DFT results

T1-phase NaNbO₃ (Cmcm, No. 63), -4.5% equibiaxial strain in (001), other strain components zero by MS2 -> computed direct gap E_g,dir 2.110 eV; vs lab value: unstrained NaNbO3 (Pbcm): smallest direct gap = 4.45 eV (295 K, spectroscopic ellipsometry)
Na₂InClBr₂ (P3m1, No. 156) by GGA-PBE -> computed direct gap E_g,dir 2.995 eV
wurtzite SiC, +0.75% (101̄0) biaxial strain by GW (G0W0@PBEsol) -> computed direct gap E_g,dir 4.950 eV; vs lab value: unstrained SiC (3C, F-43m): smallest direct gap = 6.0 eV (298 K)
BaSrHf2O6 (Cmmm) by PBE+U -> computed direct gap E_g,dir 3.759 eV
W₂MoO₆, free-standing 2D crystal by GGA-PBEsol -> computed direct gap E_g,dir 1.729 eV
ordered Hf₀.₅Zr₀.₅O₂ (P4̄m2, No. 115) by PBE0+D3(BJ)-ATM -> computed direct gap E_g,dir 6.753 eV
AlN, +1.6% (101̄0) biaxial strain by GW (G0W0@PBE) -> computed direct gap E_g,dir 5.926 eV; vs lab value: unstrained AlN (P63mc): band gap = 6.0 eV (direct)
ordered GeS₀.₂₅Se₀.₅Te₀.₂₅ (Pm, No. 6), +0.75% strain applied along the [100] axis by PBE0@PBE -> computed direct gap E_g,dir 1.928 eV
GeSSe (Cc), -3% uniaxial strain along [001] by GW (G0W0@PBE) -> computed direct gap E_g,dir 3.118 eV
ordered Sc₀.₆Al₀.₄N (C2/m, No. 12), +1.5% strain applied along the [100] axis by r2SCAN meta-GGA -> computed direct gap E_g,dir 1.865 eV
beta-BiAsO₄, +2% (001) biaxial strain by HSE06@PBE -> computed direct gap E_g,dir 4.236 eV
Cd₂ZnS₂Se (Imm2, No. 44) by rSCAN -> computed direct gap E_g,dir 1.596 eV
Li₂O (Pn3̄m, No. 224), external pressure of 2 GPa by PBE+D3(BJ) -> computed direct gap E_g,dir 3.470 eV
thortveitite-type In₂Ge₂O₇ (C2/m, No. 12), -1% strain applied along the [010] axis by HSE06@PBE -> computed direct gap E_g,dir 3.788 eV; vs lab value: unstrained In2Ge2O7 (C2/m): band gap = 4.43 eV
ordered InGa₀.₅Al₀.₅O₃ (R3, No. 146) by HSE06@PBE -> computed direct gap E_g,dir 3.491 eV
beta-SbO₂ (C2/c, No. 15) by GGA-PBEsol -> computed direct gap E_g,dir 2.354 eV; vs lab value: SbO2 (Pna21): band gap = 3.26 eV (powder, UV-vis absorption at room temperature)
ordered Sc₀.₄In₀.₄Al₀.₂N (R3m, No. 160), -0.8% (0001) biaxial strain by LAK -> computed direct gap E_g,dir 2.225 eV
SnSSe, free-standing 2D crystal by HSE06 hybrid DFT -> computed direct gap E_g,dir 2.185 eV
ordered GaAs₀.₈Sb₀.₂ (R3m, No. 160) by PBE0 -> computed direct gap E_g,dir 1.151 eV
ordered AlAs₀.₅Sb₀.₅ (P3m1, No. 156) by PBEsol0 -> computed direct gap E_g,dir 1.780 eV
β-quartz GeO₂ (P6₂22, No. 180), external pressure of 8 GPa by HSE06@PBE -> computed direct gap E_g,dir 5.532 eV; vs lab value: GeO2 (rutile, P42/mnm) at ambient pressure: band gap = 4.6 eV
AsGa₃N₄ (P3m1, No. 156), fixed InGa₃N₄ cell by PBE0 -> computed direct gap E_g,dir 2.150 eV
K₂NaCl₃ (I4/mmm, No. 139), -3% equibiaxial strain in (001), other strain components zero by WC -> computed direct gap E_g,dir 4.981 eV
AlSi₂TaO₈ (I4̄m2, No. 119) by HSE06 hybrid DFT -> computed direct gap E_g,dir 5.919 eV